DFT results

## NaBi3O4Br2 (Amm2)
HISS+SOC results
calculated widest gap near the Fermi level: 3.228 eV
calculated gap between filled and empty levels: 3.228 eV

## CaSnO3 (R-3), Ga substituting for Sn, 1 in 8
HSE06 hybrid DFT results
calculated widest gap near the Fermi level: 4.090 eV
calculated gap between filled and empty levels: 0.565 eV
net spin moment of the cell: 1 μB
largest spin moment on one atom: 0.274 μB
expt.: undoped CaSnO3 (R-3): band gap = 4.4 eV (powder, optical absorption)

## orthorhombic perovskite GaYO3
DD-RSH-CAM results
calculated widest gap near the Fermi level: 6.936 eV
calculated gap between filled and empty levels: 6.936 eV

## Zn2Hg3CdS6 (Cm)
HSEsol results
calculated widest gap near the Fermi level: 1.252 eV
calculated gap between filled and empty levels: 1.252 eV

## Ga4As3Sb (I-42m), neutral Ga vacancy defect, 40-atom supercell
HSE06 hybrid DFT results
calculated widest gap near the Fermi level: 0.674 eV
calculated gap between filled and empty levels: 0.000 eV
expt.: GaAs0.75Sb0.25 (alloy, F-43m): band gap = 1.08 eV (film, 300 K, photoemission)

## La2BaO4 (Fd-3m), Sr dopant on a Ba site, 1/4 substitution
evGW@r2SCAN results
calculated widest gap near the Fermi level: 5.331 eV
calculated gap between filled and empty levels: 5.331 eV

## tetragonal HfO2
Hartree-Fock results
calculated widest gap near the Fermi level: 15.04 eV
calculated gap between filled and empty levels: 15.04 eV
expt.: HfO2 (phase not stated): band gap = 6.0 eV (gate oxide)

## AgSeF5 (Cc), Cl dopant on a F site (site 5 of 5), dopant: Cl, 5%
DSH results
calculated widest gap near the Fermi level: 6.582 eV
calculated gap between filled and empty levels: 6.582 eV

## MnCsTe2 (P-1), Cd dopant on a Mn site, 1/8 substitution
HSE06 hybrid DFT results
calculated widest gap near the Fermi level: 0.591 eV
calculated gap between filled and empty levels: 0.000 eV
net spin moment of the cell: 3 μB
largest spin moment on one atom: 4.230 μB

## MgGeO3 ilmenite, W dopant on a Ge site, 1/8 substitution
GGA-PBEsol results
calculated widest gap near the Fermi level: 3.429 eV
calculated gap between filled and empty levels: 0.000 eV
expt.: undoped MgGeO3 (Pbca): optical gap = 5.68 eV (polycrystal, 295 K, diffuse reflectance)

## InLaO3 (P6_3/mmc), Y dopant on a La site, 1/6 substitution
DD-r2SCANH results
calculated widest gap near the Fermi level: 4.532 eV
calculated gap between filled and empty levels: 4.532 eV

## wolframite-type TaInO4
GAM results
calculated widest gap near the Fermi level: 3.779 eV
calculated gap between filled and empty levels: 3.779 eV

## calcium titanate-type Al2MgO4, Na dopant on an Al site, dopant: Na, 12.5%
r2SCAN meta-GGA results
calculated widest gap near the Fermi level: 5.185 eV
calculated gap between filled and empty levels: 0.290 eV

## Zn2MgSe2Te (Imm2), Bi dopant on a Mg site, 1/5 substitution
r2SCAN meta-GGA results
remark: doubtful
calculated widest gap near the Fermi level: 0.875 eV

## Mg2C3 (C2/m)
GGA-PBEsol results
calculated widest gap near the Fermi level: 1.668 eV
calculated gap between filled and empty levels: 1.668 eV

## K2PdS2 (Cmc21), neutral Pd interstitial, 30-atom cell
LAK results
calculated widest gap near the Fermi level: 1.145 eV
calculated gap between filled and empty levels: 1.145 eV

## ScCsS2 (R-3m), neutral S vacancy defect, 28-atom supercell
TPSSh results
remark: doubtful: the moment doesn't fit the electron count, so bands are partly filled on this k-mesh
calculated widest gap near the Fermi level: 1.916 eV
calculated gap between filled and empty levels: 0.000 eV
net spin moment of the cell: 1.25 μB
largest spin moment on one atom: 0.094 μB

## AlGa7As8 (Fmm2), Sn dopant on a Ga site (site 1 of 3), 1/21 substitution
GGA-PBEsol results
calculated widest gap near the Fermi level: 0.444 eV
calculated gap between filled and empty levels: 0.000 eV

## InSiTe3 (P-31m), S substituting for Te, 1 in 18
DD-r2SCANH results
calculated widest gap near the Fermi level: 1.089 eV
calculated gap between filled and empty levels: 1.089 eV

## Zr6CoCl15 (Im-3m), neutral Cu interstitial, 44-atom cell
HSE06 hybrid DFT results
calculated widest gap near the Fermi level: 1.001 eV
net spin moment of the cell: 1 μB
largest spin moment on one atom: 0.776 μB

## scheelite VLuO4, Au dopant on a vanadium site, 1/4 substitution
HSE06 hybrid DFT results
calculated widest gap near the Fermi level: 2.648 eV
calculated gap between filled and empty levels: 2.648 eV
expt.: VLuO4 (I41/amd): optical gap = 3.76 eV (at an unstated temperature, by optical absorption, on a single crystal)

## Ga2AgS3I (Cm), N dopant on a S site (next to 2 Ag and 2 Ga), 1/15 substitution
r2SCAN meta-GGA results
calculated widest gap near the Fermi level: 1.254 eV
calculated gap between filled and empty levels: 0.191 eV

## γ-GaSe (R3m)
r2SCAN+rVV10 results
calculated widest gap near the Fermi level: 1.424 eV
calculated gap between filled and empty levels: 1.424 eV
expt.: band gap = 2.0 eV

## TiAg2MgS4 (I-4)
GGA-PBEsol results
calculated widest gap near the Fermi level: 1.233 eV
calculated gap between filled and empty levels: 1.233 eV